Calculated properties

lead dibromide (PbBr2) (Cmce), -0.5% isotropic strain within the (001) plane
functional: LDA
calculated band gap Eg: 2.25 eV
experiment: unstrained PbBr2 (Pnma): band gap 4.1 eV (8 K, two-photon excitation spectroscopy)

Pb3ZrPtSe7 (I4mm)
functional: PBEsol
heat of formation: -0.41 eV/atom

PdPtCu6 (Fm-3m)
functional: r2SCAN
heat of formation: -0.14 eV/atom

SrPbGeO4 (P212121), +2.25% biaxial strain in the (010) plane
functional: PBE
calculated lowest direct bandgap: 3.538 eV

SiGe5N8 (Cc), -1.6% isotropic strain within the (001) plane
functional: PBEsol
remark: doubtful
hole effective mass (harmonic mean over directions): 1.646 m0

LiMg2Mn3O8 (R3m), -3.6% biaxial strain in the (0001) plane
functional: CHGNet 0.3.0 (machine-learned potential)
strain energy: 16.38 meV per atom
mean in-plane stress σ∥ (positive = tensile): -7.558 GPa

In3GaN4 (P-43m), +3.6% biaxial strain in (110), no Poisson relaxation
functional: PET-OMat-S+D3(BJ) (machine-learned potential)
strain energy: 35.40 meV per atom
mean in-plane stress σ∥ (positive = tensile): 9.984 GPa

LiCdPtSn (F-43m)
functional: r2SCAN
lowest q = 0 optical phonon frequency ν_opt (minus sign if imaginary): 106.8 cm⁻¹

NiZrF6 (Fm-3m)
functional: PBEsol
density: 3.465 g/cc
mean NN distance: 1.981 Å
cell length a: 7.968 Å
⟨d⟩ from the Ni site to its 6 NNs: 1.977 Å

MgCdSn2O4 (P4mm)
functional: PBE
effective mass of electrons: 0.46 m0

Mg2CdSn5O8 (Pm)
functional: rev-vdW-DF2
atomic volume: 17.6 Å³ per atom

Hf3Mo2N5 (R-3m)
functional: PBE
density of states N(E) averaged over approximately EF ± 0.2 eV: 0.432 states/eV per atom

WMoO6 (Amm2), under 6 GPa
functional: PBE
remark: doubtful
ε(0): 440.1

Sc4InAlN6 (C2/m), uniaxially strained by +2% along [001], zero transverse strain
functional: r2SCAN
strain energy: 5.904 meV per atom
uniaxial tensile stress (negative in compression): 8.368 GPa

La2Cl3I3 (Amm2), under uniaxial strain of +0.75% in the [100] direction
functional: PBE+D3(BJ)
cell length a: 9.521 Å
cell parameter along the b axis: 4.299 Å
c: 12.34 Å
density: 5.031 g/cc
mean NN distance: 3.023 Å
smallest first-neighbour distance of iodine: 3.259 Å

Na2NbNO6 (R32)
functional: PBE0
calculated band gap Eg: 4.17 eV